First-principles data

## HfZr3Pd6Ag2 in I4mm
r²SCAN results
density of states within about 0.4 eV of the Fermi level: 0.396 states/eV per atom
highest zone-centre vibration of the computed cell: 204.0 cm⁻¹
energy of mixing from Hf2Pd3Ag and Zr2Pd3Ag in the P4mm structure: -0.507 meV/atom

## lithium niobate-type magnesium titanate
PBEsol results
hole mass (harmonic mean over directions): 1.851 m_e
shear modulus (Hill average): 84.91 GPa
Young's modulus (Hill average): 218.8 GPa
elastic constant C11: 320.5 GPa
elastic constant C12: 129.7 GPa

## cubic boron nitride, +4.5% shear strain between [110] and [001]
PBEsol results
lowest optical phonon at the zone centre (negative if imaginary): 984.8 cm⁻¹

## BaSrZnP2 in Cmc2_1
PBEsol results
transverse speed of sound in a polycrystal: 2.539 km/s
elastic Debye temperature: 283.9 K

## Pd2B in Pnnm
RPA@r2SCAN results
formation energy: -0.2 eV per atom

## Cd6S5Se in P31m
HSE06 results
calculated smallest direct gap: 2.094 eV

## Sr2PbSnO in P4/mmm
r2SCAN50+SOC results
volume: 26 Å³ per atom

## Zr3S2Se4 in P-3m1, on the lattice of Pt3S2Se4
r2SCAN+D3(BJ) results
remark: without LO-TO splitting
highest zone-center phonon frequency: 350 cm⁻¹

## HfSiO4 in I41/amd
SevenNet-l3i5 (machine-learned potential) results
volume: 11 Å³ per atom
observed: volume 10.73 Å³/atom (diffraction)

## HfNb3N4 in Pmm2
MACE-MPA-0 (machine-learned potential) results
lowest optical phonon at the zone centre (negative if imaginary): 121.3 cm⁻¹

## Rb2CdF2Cl2 in I4/mmm
AM05 results
elastic Debye temperature: 201.3 K

## BeCu2SiS4 in I-42m, +3% biaxial strain in the (100) plane
PBEsol results
remark: without LO-TO splitting
highest zone-center phonon frequency: 560 cm⁻¹

## SnGeO4 in I-4m2, -0.8% biaxial strain in the (001) plane
G0W0+BSE results
refractive index at 589 nm with excitons: 1.930

## Hf3ZrGa2C2 in P3m1
r²SCAN results
volume: 16 Å³ per atom

## Ni4MgSb in C2/m
r2SCAN+rVV10 results
density of states within about 0.2 eV of the Fermi level: 0.658 states/eV per atom

## Ca2Pd2In in Immm
HSE06 results
remark: doubtful: it includes the strain energy of another functional's geometry
formation energy: -0.8 eV per atom

## CaH4O2BrCl in Imm2
MS1 results
volume: 18 Å³ per atom

## Hg3BeSe2Te2 in Pmm2
r²SCAN results
lowest optical phonon at the zone centre (negative if imaginary): 14.06 cm⁻¹

## BaAg2Te2 in I4/mmm
PET-OMAD-S (machine-learned potential) results
remark: without LO-TO splitting
highest zone-center phonon frequency: 125 cm⁻¹

## NbRh in P4/mmm, +0.8% biaxial strain in the (100) plane
PBEsol results
density of states within about 0.2 eV of the Fermi level: 0.825 states/eV per atom
mean Fermi velocity: 6.087 10⁵ m/s
energy relative to the unstrained cell: 2.552 meV/atom
mean in-plane stress, positive in tension: 3.425 GPa

## cubic double perovskite strontium aluminum niobate, +1% biaxial strain in the (001) plane
r²SCAN results
energy relative to the unstrained cell: 2.315 meV/atom
mean in-plane stress, positive in tension: 3.347 GPa

## Cs4TlF5 in I4
PET-MAD-S 1.6 (machine-learned potential) results
elastic constant C44: 6.52 GPa
Poisson's ratio (Hill average): 0.313
longitudinal speed of sound in a polycrystal: 2.619 km/s
transverse speed of sound in a polycrystal: 1.367 km/s
elastic Debye temperature: 153.7 K

## B3PAsSb in P3m1, -2.25% biaxial strain in the (0001) plane
PBEsol results
lowest optical phonon at the zone centre (negative if imaginary): 101.9 cm⁻¹
mean lattice thermal conductivity at 300 K: 235.9 W/(m K)
lattice thermal conductivity across the c axis at 300 K: 293.0 W/(m K)
lattice thermal conductivity along the c axis at 300 K: 121.7 W/(m K)
mean lattice thermal conductivity at 300 K with a single isotope of each element: 279.0 W/(m K)

## MnCoNi3 in Cm
MACE-MPA-0 (machine-learned potential) results
transverse speed of sound in a polycrystal: 3.195 km/s
elastic Debye temperature: 471.6 K